First-principles data

Task: estimate the MACE-MPA-0 (machine-learned potential) result for Ba₂NiCu₃Si₂ (space group P3m1).
Answer: softest optical mode frequency at q = 0 (negative if unstable) 31.43 1/cm

Task: estimate the HSE12 result for lead selenide (space group I4/mmm).
Answer: calculated minimum vertical band gap 1.897 eV and median optical transition energy 3.674 eV
As measured, PbSe (rocksalt, Fm-3m) has a smallest direct gap of 0.29 eV (300 K, direct).

Q: What does HSE06+D3 give for C₂₀H₁₆Br₂ (space group P-1) (at 6 GPa)?
A: The volume is 8.3 Å^3/atom.
Experimentally, C20H16Br2 (P-1) at ambient pressure has a volume of 10.60 Å³/atom (133 K, diffraction).

Task: estimate the DFT (PBEsol) result for Pd₅AuSb (space group P4/mmm).
Answer: formation energy -0.23 eV/atom

Task: estimate the mTASK result for C₅N₄ (space group R3c) (remark: doubtful).
Answer: directionally averaged hole effective mass (harmonic mean) 3.727 m0

Task: estimate the HSE06 hybrid DFT result for Cd4ZnGaN2 (space group P-6m2).
Answer: electronic density of states near the Fermi level (within about 0.2 eV) 0.242 states/eV per atom

Task: estimate the r2SCAN meta-GGA result for Ta2OsIr2NiZn2 (space group C222) (at 5 GPa).
Answer: electronic density of states near the Fermi level (within about 0.4 eV) 0.394 states/eV per atom

Q: What does MACE-MPA-0 (machine-learned potential) give for VTaGe (space group I4/mmm)?
A: The softest optical mode frequency at q = 0 (negative if unstable) is 95.30 1/cm.

Task: estimate the r2SCAN meta-GGA result for platinum ditelluride (space group Pa-3).
Answer: polycrystalline longitudinal sound velocity 3.688 km/s, aggregate shear-wave velocity VS 1.686 km/s and Debye temperature from elastic constants 194.7 K

Task: estimate the HSE06 hybrid DFT result for Hf₈Si (space group I4/mmm).
Answer: formation energy -0.05 eV/atom

Q: What does r2SCAN meta-GGA give for Nb₃V₂W₃ (space group Immm)?
A: The length of lattice vector a is 3.191 Å, the b-axis lattice constant is 4.553 Å, the cell parameter along the c axis is 17.64 Å, the ρ_calc is 12.08 g cm⁻³ and the mean distance to the closest neighbouring atom is 2.659 Å.

Task: estimate the DFT (PBEsol) result for CaMgHg₂Al₂ (space group P-3m1).
Answer: electronic density of states near the Fermi level (within about 0.2 eV) 0.341 states/eV per atom